{"compound": "SnK4GeSe2Te2", "space_group": "Pm", "method": "PET-MAD-S 1.6 (machine-learned potential)", "highest Gamma-point phonon wavenumber of the calculated cell [cm⁻¹]": 245.1, "enthalpy of mixing ΔH_mix from the P21/m end members K2SnSeTe and K2GeSeTe [meV atom⁻¹]": -2.027}
{"compound": "Bi3AsS6", "space_group": "R3m", "method": "r2SCAN+D3(BJ)", "remark": "without LO-TO splitting", "maximum zone-center phonon frequency (no LO-TO splitting) [cm⁻¹]": 286}
{"compound": "NbTi4S5Se5", "space_group": "P3m1", "method": "optB88-vdW", "remark": "doubtful: it includes the strain energy of another functional's geometry", "formation enthalpy [eV atom⁻¹]": -1.3}
{"compound": "AlGa6AsSb6", "space_group": "Imm2", "system": "+1% [100] uniaxial strain", "method": "HSE06 hybrid DFT", "largest Al–ligand distance in the first coordination shell [Å]": 2.670, "⟨ε⊥⟩ [%]": -0.222}
{"compound": "Al2Ga2PAs3", "space_group": "Fmm2", "method": "r2SCAN meta-GGA", "largest P–ligand distance in the first coordination shell [Å]": 2.383}
{"compound": "CuCsClBr", "space_group": "Cmcm", "method": "r2SCAN meta-GGA", "static k value": 6}
{"compound": "BaCF", "space_group": "C2/m", "method": "DFT (PBEsol)", "theoretical minimum direct energy gap [eV]": 3.414}
{"compound": "Al2O3", "space_group": "R3m", "method": "PET-MAD-S 1.6+D3(BJ) (machine-learned potential)", "average volume per atom [Å^3/atom]": 9, "experimental value": "Al2O3 (R-3c): volume = 8.50 Å³/atom (diffraction)"}
{"compound": "CdZnAs2O7", "space_group": "Cc", "method": "r2SCAN meta-GGA", "harmonic average of the effective mass of holes over crystal directions [m_0]": 1.506, "highest Gamma-point phonon wavenumber of the calculated cell [cm⁻¹]": 952.1}
{"compound": "Li7TaO6", "space_group": "R3", "method": "HISS", "theoretical minimum direct energy gap [eV]": 7.204}
{"compound": "BeMgSi2As4", "space_group": "I-4", "method": "PET-MAD-S 1.6 (machine-learned potential)", "compression modulus [GPa]": 68}
{"compound": "TaRb3Te2Po2", "space_group": "Fmm2", "method": "r2SCAN+D3(BJ)-ATM", "harmonic average of the effective mass of holes over crystal directions [m_0]": 0.763, "highest Gamma-point phonon wavenumber of the calculated cell [cm⁻¹]": 216.7}